Measurements on V2O5 (phase not stated) find an optical gap of 2.2 eV (undoped). HSEsol predicts that V2O5 (P4/n) has a theoretical band gap of 2.48 eV.
r²SCAN gives TaWFeCoGeSi(1-10) surface (#1) (NSP calculation) a surface energy γ of 2.69 J m⁻².
r²SCAN gives CaIr2SiAs (#129) a V/N of 17.4 Å^3/atom.
In experiments on Th3As4 (I-43d), the band gap is 0.39 eV (experimental value quoted from Schoenes et al.). HSE gives Th3As4 (R-3m) a theoretical direct gap Eg^dir of 0.30 eV.
r2SCAN+rVV10 gives Mg2Sc2Te5 (P63/mmc) a calculated density of 5.07 g/cm3 and a cohesion energy of 3.95 eV per atom.
r²SCAN gives calcium gold zirconium oxide (CaAu2Zr3O8) (#164) a formation energy per atom of -2.84 eV per atom.
r2SCAN+rVV10 gives the (110) surface of InGaAs2 (I-42d) a valence band maximum below the vacuum level of 5.15 eV.
r²SCAN predicts that the (321) face of titanium ruthenium arsenide (Ti4Ru7As6) (#229) has a surface energy γ of 1.61 J m⁻².
When NbO2 (distorted rutile, body-centred tetragonal, I41/a) is measured, the band gap is 0.85 eV (film, optical absorption). G0W0 with spin-orbit coupling gives NbO2 (I41/a) a theoretical band gap of 0.99 eV.
When PbTiO3 (P4mm) is measured, the Young's modulus is 81 GPa (298 K). r2SCAN+rVV10 predicts that cubic PbTiO3 (Pm-3m) has a shear modulus μ of 106 GPa and a Young modulus of 270 GPa.
r²SCAN gives the (110) surface of Sc2ZrO4 (Cmcm) a WF of 3.66 eV.
r²SCAN predicts that samarium ruthenium silicide (SmRu2Si2) (#11) has a V/N of 16.7 Å^3/atom.